| Crystal | Symmetry | Functional | Result | observed |
|---|---|---|---|---|
| tetragonal K2MgSnS4 | I-4, #82 | HSE06 | calculated lowest direct bandgap 3.65 eV; calculated electronic band gap Eg with SOC included 3.65 eV; mass density 2.53 g/cm³; decomposition energy (negative if stable) 7 meV/atom | - |
| chalcopyrite CuBS2 | - | HSE06 | calculated lowest direct bandgap 2.74 eV | optical gap 3.61 eV (at an unstated temperature, by diffuse reflectance, on a powder) |